ordered BaZr0.5Ti0.5O3 (P4/mmm, tetragonal), under uniaxial strain of +2.4% in the [100] direction by DFT (LDA) => calculated energy band gap 2.10 eV [expt.: unstrained BaZr0.5Ti0.5O3 (alloy, Pm-3m): band gap 3.3 eV (diffuse reflectance)]
AgNO3 (R3m, rhombohedral) by GW (G₀W₀@PBE) => calculated energy band gap 3.95 eV